Task: estimate the r²SCAN result for Al15Lu17O48 (R-3).
Answer: cell volume per atom 11 A^3/atom

In the lab, SnPd3 (Pm-3m) shows a volume of 15.71 Å³/atom (diffraction).
Task: estimate the r²SCAN result for L12 SnPd3.
Answer: cell volume per atom 16 A^3/atom

Q: What does r²SCAN give for Cu2AcSi2 (I4/mmm)?
A: The cell volume per atom is 18 A^3/atom.

Task: estimate the r2SCAN+rVV10 result for ordered Mg0.25Zn0.75O (Pmn21).
Answer: cell volume per atom 12 A^3/atom

Task: estimate the r²SCAN result for In2W14Ta3Se (Amm2).
Answer: cell volume per atom 18 A^3/atom

Task: estimate the HSEsol result for RhIn8Ag7Cs16Cl48 (Fm-3m).
Answer: cell volume per atom 28 A^3/atom

Q: What does r²SCAN give for PbNb2Ta (P4/nmm)?
A: The cell volume per atom is 21 A^3/atom.

Task: estimate the r2SCAN+rVV10 result for Ba2Sb (I4/mmm).
Answer: cell volume per atom 43 A^3/atom

Task: estimate the r²SCAN result for Ga18YGdB4N24 (P1).
Answer: cell volume per atom 11 A^3/atom

Q: What does r2SCAN+rVV10 give for Ag2Sr3S4 (R-3m)?
A: The cell volume per atom is 24 A^3/atom.

Task: estimate the r²SCAN result for SrCaU2O8 (C2/m).
Answer: cell volume per atom 13 A^3/atom

Task: estimate the r2SCAN+rVV10 result for SnCd14Se16 (Cmm2).
Answer: cell volume per atom 29 A^3/atom

Q: What does r²SCAN give for Mg5Ga6O14 (Cmc21)?
A: The cell volume per atom is 12 A^3/atom.

In experiments on Al4C3 (R-3m), the volume is 11.42 Å³/atom (diffraction).
Task: estimate the r²SCAN result for rhombohedral tetraaluminium tricarbide (R-3m).
Answer: cell volume per atom 11 A^3/atom

When V2O5 (Pmmn) is measured, the volume is 12.80 Å³/atom (292 K, diffraction).
Task: estimate the HSE06 result for vanadia (V2O5) (Pnma).
Answer: cell volume per atom 15 A^3/atom

Q: What does r²SCAN give for Ac2NTe (P4/nmm)?
A: The cell volume per atom is 30 A^3/atom.

As measured, RuSb2 (Pnnm) has a volume of 21.05 Å³/atom (diffraction).
Task: estimate the r2SCAN+rVV10 result for marcasite-type ruthenium diantimonide.
Answer: cell volume per atom 21 A^3/atom

Q: What does HSE06 give for Pb12HgZr11O36 (P1)?
A: The cell volume per atom is 15 A^3/atom.

Task: estimate the r2SCAN+rVV10 result for Au3Ba10I17 (P21/m).
Answer: cell volume per atom 40 A^3/atom

Q: What does r²SCAN give for Ta8Pt2C7 (P4/mmm)?
A: The cell volume per atom is 12 A^3/atom.

Task: estimate the r2SCAN+U result for defect spinel Ti3Zn2O8.
Answer: cell volume per atom 11 A^3/atom

Q: What does r2SCAN+rVV10 give for AlLa3Sb5 (P63/mcm)?
A: The cell volume per atom is 28 A^3/atom.

Q: What does r²SCAN give for Ac2Pd5Au (P4/mmm)?
A: The cell volume per atom is 20 A^3/atom.

Q: What does r²SCAN give for Ir6Pd3Cs2Te12 (P-31m)?
A: The cell volume per atom is 27 A^3/atom.